crystal, symmetry, case, experiment, method, result
Rb2Sn2O3, R-3m, +0.5% biaxial strain in the (0001) plane, -, SevenNet-0 (machine-learned potential), energy relative to the unstrained structure 0.288 meV atom⁻¹; average in-plane stress (σxx + σyy)/2 (tensile > 0) 0.369 GPa
orthorhombic AgYSTe, Pmm2, -, -, PBE0@PBE, calculated minimum direct band gap 2.027 eV
Bi2Sb4Te9, -, "two-dimensional crystal, -1% in-plane biaxial strain", -, HSE06@PBE, electron affinity 4.1 eV
H2CdO2, P-3m1, -, "H2CdO2 (P-3m1): band gap = 4.45 eV (nanostructure, 40 nm, optical absorption)", GW (G₀W₀@PBE), calculated VBM–CBM gap 3.5 eV
Sc2LuAlO6, R3, -, -, PBE, volume per atom 12 A^3/atom
tetragonal Zr2SnSrO6, P4/mmm, -, -, HSE06@PBE, calculated minimum direct band gap 4.170 eV
rhombohedral Zn2Hg2Cd3Te7, R3m, +0.75% biaxial strain parallel to (0001), -, PBE, lattice parameter a 4.635 Å; c-axis length 78.62 Å; ρ 6.003 g/cc; mean nearest-neighbor separation 2.800 Å; minimum distance from Zn to its nearest neighbors 2.676 Å; largest Zn–ligand distance in the first coordination shell 2.785 Å
tetragonal NbRuBa2O6, P4/mmm, +1% biaxial strain parallel to (001), -, SevenNet-l3i5 (machine-learned potential), energy relative to the unstrained structure 2.692 meV atom⁻¹; average in-plane stress (σxx + σyy)/2 (tensile > 0) 3.082 GPa
rhombohedral GaInPAs, R3m, +1.2% biaxial strain parallel to (0001), -, HSE06, calculated minimum direct band gap 0.811 eV
NbSe2 (niobium diselenide), -, "two-dimensional crystal, in-plane uniaxial ε = +2.4%, ⊥ shortest lattice translation", -, PBEsol, "average DOS within approximately ±0.2 eV of the Fermi level 0.876 states/eV per atom; energy relative to the unstrained structure 4.296 meV atom⁻¹; σ2D (uniaxial, tensile positive) 1.934 N/m"
monoclinic In4N2PSb, Cm, +2% biaxial strain parallel to (001), -, r2SCAN, calculated VBM–CBM gap 0.0 eV
rhombohedral AlGaAsSb, R3m, +2% biaxial strain parallel to (0001), -, GW (G₀W₀@PBE), calculated VBM–CBM gap 0.8 eV
beta-tin nitride, -, -, "Sn3N4 (γ, spinel, Fd-3m): bulk modulus = 149 GPa (equation of state)", PBE, bulk modulus K 107 GPa
tetragonal ordered W0.5Mo0.5O3, P4/mmm, at a pressure of 12 GPa, -, PBEsol, volume strain εV -4.497 %
tetragonal InNi6As, P4/mmm, -1.2% biaxial strain parallel to (100), -, PBEsol, volume per atom 12 A^3/atom
trigonal ordered Ga0.25Al0.75N, P3m1, +3% biaxial strain parallel to (0001), "Ga0.25Al0.75N (alloy, P63mc): band gap = 5.2 eV (film, doped, 295 K, photoluminescence)", PBE0@PBE, calculated minimum direct band gap 4.900 eV